Compound	Space group	Method	Remark	Result	expt.
B8O	Cm	DFT (r2SCAN)	-	a-axis lattice thermal conductivity at 300 K (r2SCAN, phonon BTE) 131.82 W/(m K); lattice contribution to the thermal conductivity along b at 300 K (Boltzmann transport, r2SCAN meta-GGA) 110.53 W/(m K); lattice thermal conductivity along the c axis at 300 K (BTE, r2SCAN) 96.83 W/(m K); phonon mean-free-path at a normalised accumulated thermal conductivity of 0.5 at 300 K (Peierls–Boltzmann equation, r²SCAN) 406.6 nm; isotopically pure average lattice thermal conductivity at 300 K (r2SCAN, BTE) 124.38 W/(m K); proportion of heat-carrying phonon scattering due to four-phonon interactions in an r2SCAN BTE calculation at 300 K 1.0 %	-
ScLa3O6	R-3	DFT (r2SCAN)	-	a-axis lattice thermal conductivity at 300 K (r2SCAN, phonon BTE) 5.58 W/(m K); lattice contribution to the thermal conductivity along b at 300 K (Boltzmann transport, r2SCAN meta-GGA) 5.58 W/(m K); lattice thermal conductivity along the c axis at 300 K (BTE, r2SCAN) 4.90 W/(m K); phonon mean-free-path at a normalised accumulated thermal conductivity of 0.5 at 300 K (Peierls–Boltzmann equation, r²SCAN) 67.4 nm; isotopically pure average lattice thermal conductivity at 300 K (r2SCAN, BTE) 5.35 W/(m K); proportion of heat-carrying phonon scattering due to four-phonon interactions in an r2SCAN BTE calculation at 300 K 2.7 %	-
Zn3CdSe4	P-43m	DFT (r2SCAN)	-	a-axis lattice thermal conductivity at 300 K (r2SCAN, phonon BTE) 8.34 W/(m K); lattice contribution to the thermal conductivity along b at 300 K (Boltzmann transport, r2SCAN meta-GGA) 8.34 W/(m K); lattice thermal conductivity along the c axis at 300 K (BTE, r2SCAN) 8.34 W/(m K); phonon mean-free-path at a normalised accumulated thermal conductivity of 0.5 at 300 K (Peierls–Boltzmann equation, r²SCAN) 118.8 nm; isotopically pure average lattice thermal conductivity at 300 K (r2SCAN, BTE) 8.57 W/(m K); proportion of heat-carrying phonon scattering due to four-phonon interactions in an r2SCAN BTE calculation at 300 K 15.4 %	-
Zn2GeSe4	I-42m	DFT (r2SCAN)	-	a-axis lattice thermal conductivity at 300 K (r2SCAN, phonon BTE) 5.64 W/(m K); lattice contribution to the thermal conductivity along b at 300 K (Boltzmann transport, r2SCAN meta-GGA) 5.64 W/(m K); lattice thermal conductivity along the c axis at 300 K (BTE, r2SCAN) 9.22 W/(m K); phonon mean-free-path at a normalised accumulated thermal conductivity of 0.5 at 300 K (Peierls–Boltzmann equation, r²SCAN) 86.5 nm; isotopically pure average lattice thermal conductivity at 300 K (r2SCAN, BTE) 7.04 W/(m K); proportion of heat-carrying phonon scattering due to four-phonon interactions in an r2SCAN BTE calculation at 300 K 9.4 %	-
In10CaO16	R3m	DFT (r2SCAN)	-	a-axis lattice thermal conductivity at 300 K (r2SCAN, phonon BTE) 5.89 W/(m K); lattice contribution to the thermal conductivity along b at 300 K (Boltzmann transport, r2SCAN meta-GGA) 5.89 W/(m K); lattice thermal conductivity along the c axis at 300 K (BTE, r2SCAN) 5.34 W/(m K); phonon mean-free-path at a normalised accumulated thermal conductivity of 0.5 at 300 K (Peierls–Boltzmann equation, r²SCAN) 55.5 nm; isotopically pure average lattice thermal conductivity at 300 K (r2SCAN, BTE) 5.71 W/(m K); proportion of heat-carrying phonon scattering due to four-phonon interactions in an r2SCAN BTE calculation at 300 K 4.4 %	-
Cs2ZrB2O6	R-3m	DFT (r2SCAN)	-	a-axis lattice thermal conductivity at 300 K (r2SCAN, phonon BTE) 3.09 W/(m K); lattice contribution to the thermal conductivity along b at 300 K (Boltzmann transport, r2SCAN meta-GGA) 3.09 W/(m K); lattice thermal conductivity along the c axis at 300 K (BTE, r2SCAN) 1.03 W/(m K); phonon mean-free-path at a normalised accumulated thermal conductivity of 0.5 at 300 K (Peierls–Boltzmann equation, r²SCAN) 5.5 nm; isotopically pure average lattice thermal conductivity at 300 K (r2SCAN, BTE) 2.41 W/(m K); proportion of heat-carrying phonon scattering due to four-phonon interactions in an r2SCAN BTE calculation at 300 K 25.0 %	-
RuTeSe	P213	r2SCAN+rVV10	-	a-axis lattice thermal conductivity at 300 K (r2SCAN, phonon BTE) 16.89 W/(m K); lattice contribution to the thermal conductivity along b at 300 K (Boltzmann transport, r2SCAN meta-GGA) 16.89 W/(m K); lattice thermal conductivity along the c axis at 300 K (BTE, r2SCAN) 16.89 W/(m K); phonon mean-free-path at a normalised accumulated thermal conductivity of 0.5 at 300 K (Peierls–Boltzmann equation, r²SCAN) 73.7 nm; isotopically pure average lattice thermal conductivity at 300 K (r2SCAN, BTE) 18.92 W/(m K); proportion of heat-carrying phonon scattering due to four-phonon interactions in an r2SCAN BTE calculation at 300 K 3.3 %	-
Zn3Mg2SeS4	I-4m2	DFT (r2SCAN)	-	a-axis lattice thermal conductivity at 300 K (r2SCAN, phonon BTE) 15.84 W/(m K); lattice contribution to the thermal conductivity along b at 300 K (Boltzmann transport, r2SCAN meta-GGA) 15.84 W/(m K); lattice thermal conductivity along the c axis at 300 K (BTE, r2SCAN) 8.64 W/(m K); phonon mean-free-path at a normalised accumulated thermal conductivity of 0.5 at 300 K (Peierls–Boltzmann equation, r²SCAN) 112.2 nm; isotopically pure average lattice thermal conductivity at 300 K (r2SCAN, BTE) 14.13 W/(m K); proportion of heat-carrying phonon scattering due to four-phonon interactions in an r2SCAN BTE calculation at 300 K 11.8 %	-
CuTh4Se3	I4/mmm	r2SCAN+rVV10	without scattering by electrons; metallic, and in good metals electrons carry most of the heat; the lattice part leaves out scattering by electrons, so may be too high	a-axis lattice thermal conductivity at 300 K (r2SCAN, phonon BTE) 26.86 W/(m K); lattice contribution to the thermal conductivity along b at 300 K (Boltzmann transport, r2SCAN meta-GGA) 26.86 W/(m K); lattice thermal conductivity along the c axis at 300 K (BTE, r2SCAN) 14.65 W/(m K); isotopically pure average lattice thermal conductivity at 300 K (r2SCAN, BTE) 22.97 W/(m K); r2SCAN Boltzmann-transport lattice thermal conductivity κ_l along the best-conducting direction at 300 K 26.86 W/(m K)	-
AlO2H	Pmn21	DFT (r2SCAN)	-	a-axis lattice thermal conductivity at 300 K (r2SCAN, phonon BTE) 40.26 W/(m K); lattice contribution to the thermal conductivity along b at 300 K (Boltzmann transport, r2SCAN meta-GGA) 22.58 W/(m K); lattice thermal conductivity along the c axis at 300 K (BTE, r2SCAN) 24.92 W/(m K); phonon mean-free-path at a normalised accumulated thermal conductivity of 0.5 at 300 K (Peierls–Boltzmann equation, r²SCAN) 24.9 nm; isotopically pure average lattice thermal conductivity at 300 K (r2SCAN, BTE) 29.39 W/(m K); proportion of heat-carrying phonon scattering due to four-phonon interactions in an r2SCAN BTE calculation at 300 K 5.0 %	thermal conductivity 10.9 W/(m K) (polycrystal, 295 K, time-domain thermoreflectance)
ZnMnGa4S8	P-4	r2SCAN+rVV10	without scattering by spins	a-axis lattice thermal conductivity at 300 K (r2SCAN, phonon BTE) 9.95 W/(m K); lattice contribution to the thermal conductivity along b at 300 K (Boltzmann transport, r2SCAN meta-GGA) 9.95 W/(m K); lattice thermal conductivity along the c axis at 300 K (BTE, r2SCAN) 13.17 W/(m K); isotopically pure average lattice thermal conductivity at 300 K (r2SCAN, BTE) 11.24 W/(m K); r2SCAN Boltzmann-transport lattice thermal conductivity κ_l along the best-conducting direction at 300 K 13.17 W/(m K)	-
Nd2PbO	P4/nmm	DFT (r2SCAN)	without scattering by electrons; metallic, and in good metals electrons carry most of the heat; the lattice part leaves out scattering by electrons, so may be too high	a-axis lattice thermal conductivity at 300 K (r2SCAN, phonon BTE) 10.99 W/(m K); lattice contribution to the thermal conductivity along b at 300 K (Boltzmann transport, r2SCAN meta-GGA) 10.99 W/(m K); lattice thermal conductivity along the c axis at 300 K (BTE, r2SCAN) 4.01 W/(m K); isotopically pure average lattice thermal conductivity at 300 K (r2SCAN, BTE) 8.95 W/(m K); r2SCAN Boltzmann-transport lattice thermal conductivity κ_l along the best-conducting direction at 300 K 10.99 W/(m K)	-
AlTe	P63/mmc	r2SCAN+rVV10	-	a-axis lattice thermal conductivity at 300 K (r2SCAN, phonon BTE) 24.44 W/(m K); lattice contribution to the thermal conductivity along b at 300 K (Boltzmann transport, r2SCAN meta-GGA) 24.44 W/(m K); lattice thermal conductivity along the c axis at 300 K (BTE, r2SCAN) 1.78 W/(m K); phonon mean-free-path at a normalised accumulated thermal conductivity of 0.5 at 300 K (Peierls–Boltzmann equation, r²SCAN) 103.4 nm; isotopically pure average lattice thermal conductivity at 300 K (r2SCAN, BTE) 19.11 W/(m K); proportion of heat-carrying phonon scattering due to four-phonon interactions in an r2SCAN BTE calculation at 300 K 14.7 %	-
NaMn3Cl8	C2/m	r2SCAN+rVV10	without scattering by electrons or spins	a-axis lattice thermal conductivity at 300 K (r2SCAN, phonon BTE) 1.48 W/(m K); lattice contribution to the thermal conductivity along b at 300 K (Boltzmann transport, r2SCAN meta-GGA) 2.23 W/(m K); lattice thermal conductivity along the c axis at 300 K (BTE, r2SCAN) 0.96 W/(m K); isotopically pure average lattice thermal conductivity at 300 K (r2SCAN, BTE) 1.45 W/(m K); r2SCAN Boltzmann-transport lattice thermal conductivity κ_l along the best-conducting direction at 300 K 2.23 W/(m K)	-
Zn2Cd2SeS3	C2	r2SCAN+rVV10	-	a-axis lattice thermal conductivity at 300 K (r2SCAN, phonon BTE) 8.13 W/(m K); lattice contribution to the thermal conductivity along b at 300 K (Boltzmann transport, r2SCAN meta-GGA) 7.49 W/(m K); lattice thermal conductivity along the c axis at 300 K (BTE, r2SCAN) 7.76 W/(m K); phonon mean-free-path at a normalised accumulated thermal conductivity of 0.5 at 300 K (Peierls–Boltzmann equation, r²SCAN) 188.4 nm; isotopically pure average lattice thermal conductivity at 300 K (r2SCAN, BTE) 7.92 W/(m K); proportion of heat-carrying phonon scattering due to four-phonon interactions in an r2SCAN BTE calculation at 300 K 17.7 %	-
BeCd2Te3	Cc	r2SCAN+rVV10	-	a-axis lattice thermal conductivity at 300 K (r2SCAN, phonon BTE) 4.24 W/(m K); lattice contribution to the thermal conductivity along b at 300 K (Boltzmann transport, r2SCAN meta-GGA) 3.99 W/(m K); lattice thermal conductivity along the c axis at 300 K (BTE, r2SCAN) 4.00 W/(m K); phonon mean-free-path at a normalised accumulated thermal conductivity of 0.5 at 300 K (Peierls–Boltzmann equation, r²SCAN) 181.2 nm; isotopically pure average lattice thermal conductivity at 300 K (r2SCAN, BTE) 4.19 W/(m K); proportion of heat-carrying phonon scattering due to four-phonon interactions in an r2SCAN BTE calculation at 300 K 16.9 %	-